Computed values

According to r2SCAN+rVV10, a nitrogen atom occupying an oxygen lattice site (4-fold site) in KCrS2O8 in P-3 (on 1 of 24 sublattice sites) has a largest on-site spin moment of 2.548 μ_B.

At the HSE06 hybrid DFT level, a neutral missing antimony atom (site 1 of 2) in strontium pyroantimonate (Sr2Sb2O7) in Imma (44-atom host supercell) (remark: doubtful: two programs disagree under PBEsol) shows a largest on-site spin moment of 0.883 μ_B.

According to DFT-LDA, In12Ga3SiN14 in I-4 has a largest on-site spin moment of 0.274 μ_B.

According to DFT-LDA, a neutral missing scandium atom (site 2 of 2) in Sc2GaAl2N5 in R3m (40-atom host supercell) has a largest on-site spin moment of 0.159 μ_B.

According to HSEsol, a sheet of TaMnTe2 has a largest on-site spin moment of 3.067 μ_B.

According to DFT (PBEsol), neptunium triiodide (NpI3) in P6_3/m (remark: not the ground state) has a largest on-site spin moment of 3.868 μ_B.

According to HSE06 hybrid DFT, a neutral Mn-on-Fe antisite (site 2 of 5) in MnFe8Pt2Pd in Pm (24-atom cell) (remark: not the ground state) has a largest on-site spin moment of 3.994 μ_B.

At the DFT (PBEsol) level, the (11-20) surface of HoTlS2 in R-3m (film 4.0 angstroms in thickness) (remark: not the ground state) shows a largest on-site spin moment of 3.786 μ_B.

At the r2SCAN+rVV10 level, Ni2InTaO6 in R3 shows a largest on-site spin moment of 1.643 μ_B.

At the HSE06 hybrid DFT level, D03 Fe3Ga in Fm-3m shows a largest on-site spin moment of 3.211 μ_B. When it is measured, the ordered moment is 1.7 μB (for Fe).

At the HISS level, the (110) surface of EuCrO4 in I4_1/amd (film 10.3 angstroms in thickness) shows a largest on-site spin moment of 5.964 μ_B.

At the r2SCAN meta-GGA level, an arsenic atom occupying a selenium lattice site in Ca2SeTe in P4/mmm (x_As = 10%) (remark: doubtful: differences from other cells or methods may come from unequal k-meshes, smearings or other settings) shows a largest on-site spin moment of 0.552 μ_B.